RbTaSI3Cl (P1) / DFT-PBEsol / density 4.769 g/cm³ / mean distance to the nearest neighbour 2.638 Å / lattice constant a 4.830 Å / lattice constant b 7.276 Å / lattice constant c 7.747 Å / mean distance from Cl to its nearest neighbour 2.381 Å
tetragonal BaMg3La2 (#123) / DFT-PBEsol / density of states within about 0.4 eV of the Fermi level 0.994 states/eV per atom
trigonal Cu3Al3SeS5 (#157) / SevenNet-0 (machine-learned potential) / volume 19.5 Å³/atom
orthorhombic SrYAl2Ga2 (#44) / DFT-r2SCAN / density 4.853 g/cm³ / mean distance to the nearest neighbour 2.951 Å / lattice constant a 5.561 Å / lattice constant b 5.737 Å / lattice constant c 7.936 Å / mean distance from Al to its 6 nearest neighbours 2.804 Å
Ta2Nb3V (R-3m) / PET-OMat-S (machine-learned potential) / volume 18.0 Å³/atom
MoRu (P-6m2) / optPBE-vdW / resistivity times mean free path, ρλ (in the basal plane) 5.503 10⁻¹⁶ Ω m² / resistivity times mean free path, ρλ (along c) 7.434 10⁻¹⁶ Ω m²
rock salt cadmium monoxide, biaxially strained by +1.6% in the (001) plane / HISS (remark: doubtful) / theoretical band gap 1.73 eV [measured: unstrained CdO (Fm-3m): optical gap 2.5 eV (direct)]
rhombohedral cadmium monosulfide (#160) / DFT (LDA) / volume 24.0 Å³/atom [measured: CdS (F-43m): volume 24.81 Å³/atom (diffraction)]
monoclinic CsSnH (#11) / vdW-DF-C09 (remark: without LO-TO splitting) / highest zone-center phonon 1457 cm-1
Y2PtCu (Fm-3m), on the lattice of Y2PtAg / DFT-HSE06 / theoretical band gap 0.00 eV
tetragonal PdIn2 (#140), biaxially strained by -0.8% in the (100) plane / DFT (LDA) / density of states within about 0.2 eV of the Fermi level 0.383 states/eV per atom
orthorhombic MoW2N6 (#21) / DFT-HSE06 (remark: doubtful: it includes the strain energy of another functional's geometry) / energy of mixing from WN2 and MoN2 in the P6422 structure 2.743 meV/atom
tetragonal NaRbSe (#129) / DFT-r2SCAN / theoretical smallest direct gap 1.964 eV
monoclinic Ga2Si2O7 (#12), at the lattice parameters of In2Si2O7 / HSE06+BSE / refractive index at 589 nm with excitons 1.928
TiVNi (I4mm), on the lattice of TiNbNi / DFT (LDA) / density of states within about 0.2 eV of the Fermi level 1.073 states/eV per atom / mean Fermi velocity 2.144 10⁵ m/s
HfZrTiTeS5 (P1) / r2SCAN+D3(BJ) (remark: without LO-TO splitting) / highest zone-center phonon 329 cm-1